DFT results

YO$_2$ (P-1) by PBEsol → volume 13.2 Å³ per atom [experiment: YO2 (P21/c): volume = 17.16 Å³/atom (diffraction)]
HgMgTeSe (Cm) by HSE06 → volume 30.9 Å³ per atom
FeBa$_2$O$_2$F$_2$ (I4/mmm) by r2SCAN → volume 17.2 Å³ per atom
AgHS (Aem2), -0.75% isotropic strain within the (100) plane by HSE06+D3 → volume 19.0 Å³ per atom
Pt$_2$KSe$_3$ (R-3m) by PET-OMAD-S (machine-learned potential) → volume 25.4 Å³ per atom
Rh$_4$NbTa$_3$ (I4/mmm) by r2SCAN → volume 15.6 Å³ per atom
CuIrMg$_4$ (I422), 2.5 GPa by PBEsol → volume 17.3 Å³ per atom
Mn$_2$SrCl$_6$ (P-31m) by PBEsol → volume 24.9 Å³ per atom
Ba3Sc2Cu2O5Se2 (I4/mmm) by r2SCAN → volume 17.3 Å³ per atom
Co3In2Ge (Cmmm) by HSE06 → volume 13.7 Å³ per atom
AlIn$_2$PTe$_3$ (Cm) by vdW-DF3-opt1 → volume 30.4 Å³ per atom
NaO$_8$ (F222) by PBEsol → volume 12.6 Å³ per atom
Cu$_2$SnAl$_3$ (Fmm2) by optB86b-vdW → volume 16.2 Å³ per atom
Au$_5$La (F-43m) by vdW-DF3-opt1 → volume 20.1 Å³ per atom
GaInSe$_2$I$_2$ (Cm) by PET-OMat-S+D3(BJ) (machine-learned potential) → volume 32.6 Å³ per atom
Au$_3$CsSe$_2$ (P-3m1) by HSE06 → volume 34.4 Å³ per atom [experiment: volume = 29.64 Å³/atom (diffraction)]